DFT results

Formula & Symmetry & System & Method & Remark & Computed smallest direct gap [eV] & experiment \\
\hline
copper(I) iodide (CuI) & - & sheet & GFN1-xTB (tight binding) & - & 4.117 & - \\
SiGe5N8 & I-4 & - & PBE0 & - & 4.466 & - \\
Zr$_2$N$_2$O & P2$_1$/m & +3% biaxial (001) strain at constant perpendicular cell length & DFT (PBE) & - & 1.627 & - \\
cubic perovskite rubidium germanium iodide & - & at p = 0.5 GPa & HSE06@PBE & - & 1.033 & - \\
ordered In$_{0.5}$Al$_{0.5}$N & P3m1 & - & PBE0 & - & 2.899 & In0.5Al0.5N (alloy, wurtzite, P63mc): optical gap 2.56 eV (film, sputtered on sapphire, degenerate n-type 10^20-10^21 cm-3, Burstein-Moss shifted) \\
BaSrHf2O6 & Fm-3m & - & r2SCAN meta-GGA & - & 4.254 & - \\
ordered PbSn$_2$S$_{0.5}$Se$_{2.5}$ & Cm & uniaxial strain ε = -1% along [001] & HSE06@PBE & doubtful: the step to a band edge, which was taken from another method's bands, may not hold here & 0.271 & - \\
ordered Sn$_{0.5}$Si$_{0.5}$O$_2$ & P$\bar{3}$m1 & - & HSE06@PBE & - & 3.718 & - \\
Hf$_2$LaKO$_6$ & I$\bar{4}$2m & - & HSE06@PBE & doubtful & 6.012 & - \\
h-boron nitride & P6$_3$/mmc & - & HSE06 hybrid DFT & - & 4.825 & BN (hexagonal (layered), P63/mmc): smallest direct gap 6.42 eV (film, 300 K, photocurrent excitation spectroscopy) \\
GeSb2Te4 & - & sheet & DFT (PBE) & - & 0.860 & - \\
zinc telluride (ZnTe) & F$\bar{4}$3m & - & PBE0@PBE & - & 2.612 & band gap 2.26 eV (bulk) \\
Zn$_2$MgO$_3$ & P3m1 & at p = 8 GPa & HSE06@PBE & - & 3.215 & Zn2MgO3 (alloy, P63mc): band gap 3.99 eV (film, optical transmission) \\
ordered Mg$_{0.5}$Zn$_{0.5}$O & P3m1 & under biaxial strain of -2% in the (0001) plane & HSE06@PBE & - & 3.486 & Mg0.5Zn0.5O (alloy, P63mc): band gap 4.5 eV (film) \\
ordered YSc$_{0.5}$In$_{0.5}$N$_2$ & Cm & - & r2SCAN meta-GGA & - & 1.711 & - \\
rocksalt lithium chloride & Fm$\bar{3}$m & under biaxial strain of -1% in the (110) plane & PBE0 & - & 8.745 & unstrained LiCl (Fm-3m): band gap 9.5 eV (approximate, exciton absorption not clearly separated, optical absorption) \\
ScSbSeTe2 & - & sheet, -2.4% biaxial strain in its plane & DFT (PBEsol) & - & 0.948 & - \\
HfSnO4 & Cmmm & +3% uniaxial strain along [100] & GW (G0W0@PBE) & - & 3.453 & - \\
MoW3S2Se6 & - & sheet & GFN1-xTB (tight binding) & - & 1.877 & - \\
wurtzite magnesium oxide & - & uniaxial strain ε = +0.8% along [11$\bar{2}$0] & GW (G0W0@PBE) & - & 5.582 & unstrained MgO (magnesia, Fm-3m): band gap 7.8 eV \\
ordered W$_{0.75}$Mo$_{0.25}$Se$_2$ & Pmm2 & - & PBE0 & - & 2.237 & - \\
GaAlO$_3$ & R3c & - & PBE0@PBE & - & 6.113 & GaAlO3 (alloy, R-3c): band gap 6.45 eV (film, XPS energy-loss onset) \\
ordered AlAs$_{0.5}$Sb$_{0.5}$ & R3m & +2% biaxial (11$\bar{2}$0) strain at constant perpendicular cell length & DFT-LDA & - & 0.333 & - \\
ordered In$_{0.5}$Ga$_{0.5}$As & P3m1 & under biaxial strain of +1.6% in the (0001) plane & PBE0 & - & 0.412 & unstrained In0.5Ga0.5As (alloy, F-43m): band gap 0.81 eV \\